According to DFT-LDA, ordered Sn₀.₂₅Ge₀.₅Si₀.₂₅O₂ [Pmmm] (remark: doubtful: it includes the strain energy of another functional's geometry) has an energy relative to the Imm2 ordering of 9.434 meV per atom. At the hybrid DFT (HSE06) level, Sc2Ti2O7 [C2/m] shows a calculated direct gap E_g,dir of 5.456 eV. Measurements on Cu (Fm-3m) find a C44 of 75 GPa (cubic, single crystal, 298 K), a Poisson's ratio of 0.35 (298 K), a longitudinal speed of sound of 4759 m/s (annealed), a transverse speed of sound of 2325 m/s, or 2.325 km/s (293 K) and a Debye temperature of 315 K (3-layer polytype, calorimetric, fitted where Cm = half of 3R). According to optB88-vdW, Cu has an elastic modulus C44 of 86.22 GPa, a polycrystalline Poisson's ratio ν (Hill average) of 0.342, a polycrystalline longitudinal sound velocity of 5.030 km s⁻¹, a polycrystalline transverse sound velocity of 2.464 km s⁻¹ and a θ_D from the mean sound velocity of 362.2 K. At the DFT-LDA level, Co1 Mo2 Pt1 [P3m1] shows a magnetization M of 0.18 μB/atom. In the lab, AlPO4 (phase not stated) shows an optical gap of 8.1 eV. At the HSE06@PBE level, berlinite AlPO₄ shows a calculated band gap of 7.46 eV. At the DFT (PBE) level, Mg1 Mn1 Se2 [P-3m1] (remark: not the ground state) shows an electron band mass of 0.74 mₑ. At the DFT (PBEsol) level, Bi1 In1 [Fm-3m] shows a ρ of 8.995 g/cc, an avg. NN distance r_NN of 3.103 Å, an a-axis lattice constant of 6.207 Å and a mean distance between the bismuth site and the 6 closest atoms of 3.103 Å. At the DFT (r2SCAN) level, Ge2SeTe [Cm] (+2% biaxial strain in the (010) plane, other dimensions held) shows a reciprocal of the direction-averaged inverse hole effective mass of 0.269 mₑ, an E_strained − E_unstrained of 4.320 meV per atom and a mean in-plane normal stress in the tension-positive convention of 1.415 GPa. According to DFT (PBEsol), Zr2TiGeO8 [Cm] (at 20 GPa) (remark: doubtful) has an electron band mass of 1.64 mₑ. According to DFT (PBEsol), Ag3 Cu5 O4 [Cm] (ε_[001] = -0.8%, uniaxial) has a reciprocal of the direction-averaged inverse hole effective mass of 0.838 mₑ, an E_strained − E_unstrained of 0.051 meV per atom and a longitudinal stress in uniaxial tension (+) or compression (−) of -0.153 GPa. In experiments on CsI (Pm-3m), the band gap is 6.2 eV. At the DFT (PBEsol) level, CsI [Fm-3m] shows a calculated direct gap E_g,dir of 3.910 eV. According to DFT (PBE), YFe10Si2 [Immm] has a highest spin moment of any atom of 2.360 Bohr magnetons.